DFT results

Compound; Symmetry; System; Functional; Remark; Static dielectric constant κ; experiment
rock-salt BaSe; Fm-3m; -; DFT (LDA); -; 13.5; static permittivity = 10.7
alpha-KHF2; I4/mcm; -; DFT-PBE; -; 6.5; -
CdTeMoO₆; P4̄2₁m, tetragonal; (001) biaxial strain, ε = -1.2%; PBE+D3(BJ); -; 21.1; -
ScInO₃; R3̄, rhombohedral; -; DFT-PBEsol; -; 13.5; -
Al₅NP₃As; Imm2, orthorhombic; -; DFT-PBEsol; doubtful; 12.3; -
Al4PAs3; Pmm2; +1% biaxial strain in the (001) plane; DFT-PBEsol; doubtful; 11.4; -
AlInO₃; P6₃/mmc, hexagonal; in the ScInO₃ lattice; DFT (LDA); -; 15.5; -
cubic Rb2SiF6; Fm-3m; -; DFT-PBE; -; 5.9; -
Sc₅InN₆; P2/m, monoclinic; -; DFT (r2SCAN); doubtful; 45.4; -
Li₃N (trilithium nitride); P6/mmm, hexagonal; -; DFT-PBEsol; doubtful; 11.0; static permittivity = 6 (along c, infrared reflectivity)
wurtzite CdS; P63mc; +2% uniaxial strain along [11-20], other dimensions held; DFT-PBEsol; doubtful; 9.9; unstrained CdS (P63mc): static permittivity = 9.02 (single crystal, 300 K, component for shear acoustic mode)
InAl₄N₅; R3̄m, rhombohedral; -2.25% biaxial strain parallel to (0001), zero out-of-plane strain; DFT-PBEsol; -; 19.1; -